First-principles data

monoclinic GeSi2N4 (Pm), [010] axis strained uniaxially by -1%; HSE06+D3(BJ); calculated min. direct gap 5.521 eV
cubic Si (Ia-3); DFT-r2SCAN; mean atomic volume 18.3 Å3/atom; vs measured: volume = 18.26 Å³/atom (diffraction)
Na7LiB4O10 (P1), -2% biaxial strain in the (001) plane; DFT-PBE; a-axis length 6.309 Å; unit-cell edge length b 6.393 Å; unit-cell parameter c 6.829 Å; volumetric mass density 2.473 g/cm^3; mean distance to the closest neighbouring atom 1.703 Å; shortest bond length from Li to its first coordination sphere 1.995 Å
orthorhombic TiHf2NbO8 (titanium hafnium niobium oxide) (Pmmm); SCAN (remark: doubtful: it includes the strain energy of another functional's geometry); formation energy from the elements -3.42 eV per atom